Calculated properties

crystal, space group, system, functional, volume [Å³ per atom], observed
ordered Sn0.125Ge0.125Si0.75O2, "C2, No. 5", -2% isotropic strain within the (010) plane, rigid-ion Morse (force field), 14.2, -
cubic antiperovskite Ca3GeO, -, -, r2SCAN, 21.0, volume 21.14 Å³/atom (diffraction)
SnWO5, "I4mm, No. 107", pressurized to 3 GPa, PET-OMAD-S (machine-learned potential), 18.1, -
Al5InAs3P3, "P1, No. 1", +1.2% uniaxial strain parallel to [100], SevenNet-0+D3(BJ) (machine-learned potential), 22.3, -
BaMgMoWO8, "I-4, No. 82", -, PBEsol, 13.7, -
ScGaAlN3, "Imm2, No. 44", -1% isotropic strain within the (001) plane, LDA, 9.3, -
Al6P2As3Sb, "Cm, No. 8", -0.8% uniaxial strain parallel to [001], GFN1-xTB (tight binding), 21.9, -
2H-CuAlO2, -, -, PBE, 10.3, volume 9.99 Å³/atom (diffraction)
SnGe4SiN8, C2/m, -, PET-OMAD-S (machine-learned potential), 10.2, -
ordered Mg0.5Zn0.5, "P63/mmc, No. 194", -, PBEsol, 17.5, -
ordered Sn0.25Si0.75O2, "P3, No. 143", -1.5% isotropic strain within the (0001) plane, PET-OMAD-S (machine-learned potential), 17.2, -
MgZnGe2O6, R3, at 6 GPa, PBEsol, 9.6, -
TaW2Mo3C6, "P3m1, No. 156", -, PET-MAD-S 1.6 (machine-learned potential), 10.6, -
Ta2TiC3, "P-3m1, No. 164", -, CHGNet 0.3.0 (machine-learned potential), 10.9, -
Si, "Ia-3, No. 206", -, PBE, 18.5, volume 18.26 Å³/atom (diffraction)
Sb6C5O5, "Cm, No. 8", -, PBEsol, 14.2, -
Ga6AsSb5, Cm, +1% biaxial strain in the (001) plane, WC, 28.5, -
Ti2CN, "Pmm2, No. 25", +1.2% isotropic strain within the (100) plane, PBE, 10.5, -
ZrMnC, I-4m2, -, PET-OMat-S (machine-learned potential), 13.9, -
CdMnO2, R-3m, +2.4% biaxial strain in the (0001) plane, PBE, 12.6, -
GeSi7, R3, +0.8% biaxial strain in the (0001) plane, Tersoff (force field), 18.8, -
NbMoN2, "P-6m2, No. 187", -, PBE, 10.6, -
ordered Cd0.5Zn0.5Te, "P3m1, No. 156", pressurized to 6 GPa, r2SCAN+SOC, 28.6, -
In6Se7, P21/m, -, PBEsol, 25.3, In6Se7 (P21): volume 25.55 Å³/atom (diffraction)
KPtS6I, "P312, No. 149", -0.75% isotropic strain within the (10-10) plane, PBEsol, 26.6, -
TiMo2ReS8, "Imm2, No. 44", -0.5% uniaxial strain parallel to [100], vdW-DF-C09, 17.3, -
WCrFe4, P-3m1, -, PBE, 11.7, -
ordered W0.5Mo0.5S2, "P-6m2, No. 187", +2% uniaxial strain parallel to [11-20], PET-OMAD-S+D3(BJ) (machine-learned potential), 16.6, -
ordered Hf1.5Zr0.5N, "Amm2, No. 38", -1.5% isotropic strain within the (100) plane, SevenNet-l3i5 (machine-learned potential), 15.5, -
Al4C2Sn, "R3m, No. 160", -, r2SCAN, 15.4, -
ordered CdS0.25Se0.25Te0.5, "Pmm2, No. 25", -, rVV10, 27.0, -
LiAsNF, R3m, -, PBE+D3(BJ), 12.1, -